Simulation summary

1. LuAgZnP<sub>2</sub> (space group P3m1, trigonal): GGA-PBEsol volume per atom 18.1 Å3/atom
2. Fe (space group I4/mmm, tetragonal): GGA-PBE volume per atom 10.8 Å3/atom; vs observed: Fe (Im-3m): volume = 11.78 Å³/atom (diffraction)